ordered In0.25Ga0.5Al0.25Sb (space group #160); HSE; computed band gap: 0.42 eV
InLi2RbCl6 (space group #148); GGA-PBEsol; mean electron effective mass: 0.77 m_e
ordered Sr0.75Ba0.25S (space group #221); AM05; volume: 28.5 Å³/atom
hexagonal LiO (space group P63/mmc), +1.5% shear strain between [0001] and [11-20]; LDA; computed band gap: 2.07 eV; vs lab value: unstrained LiO (P63/mmc): optical gap = 3.0 eV (powder, 295 K, UV/Vis diffuse reflectance)
Au5AgPt2 (space group #139), uniaxial strain ∥ [110]: -3%, transverse dimensions constant; r²SCAN; mean distance to the nearest neighbour: 2.827 Å; shortest distance from Ag to its first shell of neighbours: 2.827 Å; longest distance from Ag to its first shell of neighbours: 2.870 Å
TaNb4N5 (space group P-6m2); HSE; computed band gap: 0.00 eV
Zn4Mg3Se7 (space group #160); LDA; computed band gap: 1.27 eV
NiTa (space group #129), biaxial ε_∥ = -0.75%, (001) plane; PET-MAD-S 1.6 (machine-learned potential); energy relative to the unstrained cell: 2.023 meV/atom; mean in-plane stress, positive in tension: -3.004 GPa
PdZr2Sb3 (space group #115); OFR2; volume: 22.1 Å³/atom
TaB4 (tantalum tetraboride) (space group #194); RPA@r2SCAN; formation energy: -0.23 eV/atom
SnGaCu (space group #216); GGA-PBEsol; density of states within about 0.2 eV of the Fermi level: 0.359 states/eV per atom; mean Fermi velocity: 11.65 10⁵ m/s; shear modulus (Hill average): 22.23 GPa; Young's modulus (Hill average): 61.00 GPa; elastic constant C11: 111.4 GPa; elastic constant C12: 63.47 GPa
SnGaPd (space group #216), at the lattice parameters of PdAlSn; r²SCAN; computed band gap: 0.00 eV
Sn2ClF5 (space group I4mm); GGA-PBEsol; hole mass (harmonic mean over directions): 0.916 m_e
ordered SnS1.5Te0.5 (space group #164); BEEF-vdW; computed smallest direct gap: 0.611 eV
ZnPbSSe (space group #186), P = 1 GPa; LDA; volume: 23.6 Å³/atom
ZnTe (zinc telluride) (space group #216), [110]–[001] shear strain: +4.5%; vdW-DF3-opt2; energy relative to the unstrained cell: 5.601 meV/atom; shear stress: 1.383 GPa
Ti6InBi (space group P-6m2); LDA (remark: doubtful: it includes the strain energy of another functional's geometry); formation energy: -0.18 eV/atom
PbCs2F2Cl2 (space group #139); r²SCAN; hole mass (harmonic mean over directions): 0.726 m_e
Al5CoRu4 (space group #123); r2SCAN+rVV10; density of states within about 0.2 eV of the Fermi level: 0.651 states/eV per atom
AlSiTe3 (space group C2/m), +1.5% biaxial strain in the (001) plane; evGW@r2SCAN; computed band gap: 1.90 eV
PdTa2Sb3 (space group #115); r²SCAN; density of states within about 0.2 eV of the Fermi level: 0.635 states/eV per atom
In2Si (space group #140); rMS-RPBEl (remark: doubtful: it includes the strain energy of another functional's geometry); formation energy: 0.28 eV/atom
eta-Ti3N2 (space group #166); HISS; bulk modulus: 256 GPa
Hf3MgN4 (space group #221); GGA-PBEsol; bulk modulus: 266 GPa